Simulation summary

Cs2PbCdTe4 in I-42m by r2SCAN+rVV10 => cell volume per atom 39 Å3/atom
hexagonal Co(IO3)3 in P6_3 by r2SCAN+rVV10 => cell volume per atom 13 Å3/atom
double perovskite La2ZnTiO6 by DFT (PBE) => cell volume per atom 13 Å3/atom; vs expt.: volume 12.33 Å³/atom (diffraction)
Cs2GeF6 in P63mc by DFT (PBE) => theoretical energy band gap 6.0 eV
monoclinic MnF3 in C2/c by r2SCAN+rVV10 => cell volume per atom 12 Å3/atom; vs expt.: volume 12.55 Å³/atom (diffraction)
rhombohedral Sr3Pb2Mn5O15 in R-3m by r2SCAN+U => magnetization M 0.0 μ_B/atom
monoclinic Li2Fe2MoO5 in C2/m by r2SCAN+U => E_form -1.9 eV/atom
rhombohedral GdAg3In2 in R3m by r2SCAN meta-GGA => magnetization M 1.3 μ_B/atom
orthorhombic RbCuHfS3 in Cmcm by DFT (PBE) => density 5.11 g/cm³, formation energy ΔEcp relative to the most competing phases -107 meV atom⁻¹, cohesive energy 4.59 eV/atom
tetragonal RhBC4N4 in I-4m2 by r2SCAN meta-GGA => E_form 0.1 eV/atom
tetragonal Sr3Ag2Zn4Ge6 in I4/mmm by r2SCAN meta-GGA => density 6.29 g/cm³, cohesive energy 3.09 eV/atom, density of states at the Fermi energy 0.167 per eV per atom
YNiSi3 in Cmcm by r2SCAN meta-GGA => magnetization M 0.0 μ_B/atom